First-principles data

rev-vdW-DF2 run on ReMo3S8 (P-6m2) finished: volume = 18 Å³ per atom
PBEsol run on Ce3HfO8 (C2/m) finished: elastic Debye temperature = 467.2 K
PBEsol run on monoclinic PtNi3Ge2Si2 (Pm), biaxially strained by -1% in the (001) plane finished: density of states within about 0.2 eV of the Fermi level = 0.350 states/eV per atom
vdW-DF-cx run on Sb, 2D sheet finished: calculated band gap = 0.0 eV
PBE+D3(BJ) run on defect chalcopyrite HgGa2Se4 (I-4) finished: mean electron effective mass = 0.11 electron masses
PBEsol run on cubic Na3SbO3 (I-43m) finished: lattice constant a = 9.477 Å, density = 3.726 g/cm³, mean distance to the nearest neighbour = 2.143 Å, shortest distance from Sb to its first shell of neighbours = 1.962 Å, longest distance from Sb to its first shell of neighbours = 1.962 Å
PBEsol run on tetragonal NaCa (P4/mmm) finished: lowest optical phonon at the zone centre (negative if imaginary) = 123.8 cm⁻¹
PBE run on trigonal ZrSi7C8 (P3m1) (remark: doubtful: it includes the strain energy of another functional's geometry) finished: formation energy = -0.2 eV per atom
r2SCAN run on monoclinic Y2Al3BN6 (Cm) finished: calculated smallest direct gap = 2.645 eV
optB88-vdW run on trigonal HfVAlC (P3m1), ordered P3m1 structure with 50% unlike-atom pairs finished: density of states within about 0.4 eV of the Fermi level = 0.513 states/eV per atom
PBE+D3(BJ) run on trigonal Al2NP (P3m1) finished: volume = 14 Å³ per atom
PBE run on tetragonal ordered BaZr0.5Ti0.5O3 (P4/mmm), pressure: 16 GPa finished: volume = 13 Å³ per atom
MS2 run on A-type La2O3 (remark: without LO-TO splitting) finished: highest zone-center phonon frequency = 440 cm⁻¹ [experiment: highest zone-centre phonon = 408 cm⁻¹ (single crystal, Raman spectroscopy)]
rigid-ion Morse (force field) run on monoclinic MgZn6O7 (C2/m), -2.4% strain applied along the [010] axis finished: volume = 9 Å³ per atom
MACE-MPA-0 (machine-learned potential) run on monoclinic TiPt2IrSi4 (Pm) finished: shear modulus (Hill average) = 63.83 GPa, Young's modulus (Hill average) = 170.6 GPa, Poisson's ratio (Hill average) = 0.337, longitudinal speed of sound in a polycrystal = 5.038 km/s, transverse speed of sound in a polycrystal = 2.501 km/s, elastic Debye temperature = 338.0 K
LAK run on orthorhombic Sn2BiTaO6 (Pmm2) finished: calculated band gap = 2.0 eV
PBEsol run on tetragonal FeCo2IrAl8 (P4/mmm), pressure: 4 GPa finished: lattice constant a = 5.619 Å, lattice constant c = 5.629 Å, density = 5.435 g/cm³, mean distance to the nearest neighbour = 2.422 Å, mean distance from the Ir site to its 8 nearest neighbours = 2.493 Å
PBEsol run on beta-LaSc3B4O12 (R32), -3% uniaxial strain along [1-100], other dimensions held finished: hole mass (harmonic mean over directions) = 1.608 m_e, energy relative to the unstrained cell = 9.171 meV/atom, uniaxial stress, positive in tension = -8.676 GPa
PBEsol run on orthorhombic HgBe3S2Se2 (Pmm2), biaxially strained by -2% in the (010) plane finished: energy relative to the unstrained cell = 7.615 meV/atom, mean in-plane stress, positive in tension = -3.271 GPa
PBE run on antiperovskite Co3SnC, biaxially strained by -1.2% in the (001) plane finished: net magnetic moment = 0.3 μB per atom
r²SCAN+rVV10 run on CdCl2, 2D sheet finished: electron affinity = 3.6 eV
rev-vdW-DF2 run on hexagonal ZnSnTe2 (P-6m2) finished: volume = 38 Å³ per atom
MACE-MPA-0 (machine-learned potential) run on HfPbGeSiO8 (P2) finished: lowest optical phonon at the zone centre (negative if imaginary) = 107.2 cm⁻¹
PET-OMat-S (machine-learned potential) run on orthorhombic Ru2Si (Pnma) finished: volume = 13 Å³ per atom